Formula  Space group  System  Functional  Remark  Result  experiment
tetragonal scandium telluride (ScTe)  P4/nmm  -  r2SCAN+SOC  -  theoretical E_gap 0.00 eV  -
trigonal Cd₇MgSSe₇  P3m1  -  PET-OMAD-S (machine-learned potential)  -  C44 12.27 GPa; Voigt-Reuss-Hill Poisson ratio ν_VRH 0.374; polycrystalline longitudinal elastic wave velocity v_l 3.634 km/s; polycrystalline transverse sound velocity 1.633 km/s; θ_D from elastic constants 181.7 K  -
BaCaAg2Sn2  Imm2  -0.75% biaxial strain in the (100) plane  HSE06  -  atomic volume 27.5 Å³/atom  -
rhombohedral ordered Zr₀.₂₅Ti₀.₇₅S₂  R3̄m  -  HSE06+D3(BJ)  -  theoretical E_g^dir 0.787 eV  -
monoclinic Pb₃SnF₄Br₄  Cm  -  rVV10  without LO-TO splitting  maximum zone-center phonon frequency (no LO-TO splitting) 330 cm⁻¹  -
orthorhombic sodium thallium bromide (NaTl₃Br₄)  Cmmm  -  MS1  -  E_form -1.08 eV/atom  -
rhombohedral Sc₂SbTe  R3̄m  -  LDA  without LO-TO splitting  maximum zone-center phonon frequency (no LO-TO splitting) 231 cm⁻¹  -
rhombohedral magnesium gallium hafnium oxide (MgGa₂HfO₆)  R3  -  PBEsol  -  C33 260.2 GPa; C44 70.25 GPa; Voigt-Reuss-Hill Poisson ratio ν_VRH 0.313; polycrystalline longitudinal elastic wave velocity v_l 6.384 km/s; polycrystalline transverse sound velocity 3.328 km/s; θ_D from elastic constants 506.1 K  -
tetragonal Ga₃BN₂P₂  P4̄m2  -  OFR2  -  atomic volume 13.4 Å³/atom  -
trigonal calcium magnesium antimonide (CaMg₂Sb₂)  P3̄m1  +1.5% uniaxial strain along [11-20]  BLYP  -  E(ε) − E(0) 1.369 meV per atom; uniaxial stress (tension positive) 0.968 GPa  -
cubic ZnScIrPt intermetallic  F4̄3m  -  PET-MAD-S 1.6 (machine-learned potential)  -  atomic volume 15.3 Å³/atom  -
tetragonal silver copper bromide (AgCu₂Br₄)  I4̄  -  OFR2  -  electronic DOS in a window of about ±0.2 eV centered on the Fermi energy 0.965 states/eV per atom  -
orthorhombic yttrium aluminum carbide (YAlC)  Cmcm  -  WC  -  electronic DOS in a window of about ±0.2 eV centered on the Fermi energy 0.138 states/eV per atom  -
Al4PSb3  I-42m  -  vdW-DF-cx  -  atomic volume 27.0 Å³/atom  -
orthorhombic MoCu intermetallic  Pmma  -  PBEsol  without LO-TO splitting  maximum zone-center phonon frequency (no LO-TO splitting) 257 cm⁻¹  -
Mg7S2Se3Te2  R3m  +2% biaxial strain in the (0001) plane  PBEsol  -  atomic volume 27.6 Å³/atom  -
tetragonal Al₃PSb₂  I4̄m2  -3% biaxial strain in the (001) plane  r2SCAN  -  atomic volume 25.4 Å³/atom  -
tetragonal AgAuIn₂ intermetallic  P4/mmm  at 10 GPa  HSE06  -  theoretical E_gap 0.00 eV  -
trigonal sodium palladium carbide (Na₂PdC₂)  P3̄m1  -  HSE06  -  theoretical E_gap 1.55 eV  smallest direct gap = 2.09 eV (powder, diffuse reflectance)
orthorhombic titanium niobium nitride (Ti₃NbN₂)  Imm2  -  mBEEF  doubtful: the average over energy may be far from the value at the Fermi level itself, and can even change the other way  electronic DOS in a window of about ±0.2 eV centered on the Fermi energy 0.520 states/eV per atom  -
2H-MoTe₂  P6₃/mmc  -1.5% uniaxial strain along [1-100]  LDA  -  atomic volume 23.9 Å³/atom  unstrained MoTe2 (P63/mmc): volume = 24.96 Å³/atom (diffraction)
rhombohedral lead magnesium tin telluride (Pb₂MgSnTe₄)  R3m  -1% biaxial strain in the (11-20) plane  r2SCAN  -  atomic volume 31.8 Å³/atom  -
CsCl-type PdMn  -  -1% biaxial strain in the (110) plane  HISS  not the ground state  electronic DOS in a window of about ±0.2 eV centered on the Fermi energy 0.313 states/eV per atom; spin polarization near the Fermi level -13.78 %; maximum spin magnetic moment on a single atom 4.547 μ_B; E(ε) − E(0) 0.007 meV per atom; direction-averaged in-plane stress σ_ip (positive for tension) -1.623 GPa  unstrained PdMn (P4/mmm): ordered moment = 4.4 μB (for Mn, neutron diffraction)
monoclinic barium calcium palladium oxide (BaCaPdO₄)  P2/m  -  LDA  -  atomic volume 15.8 Å³/atom  -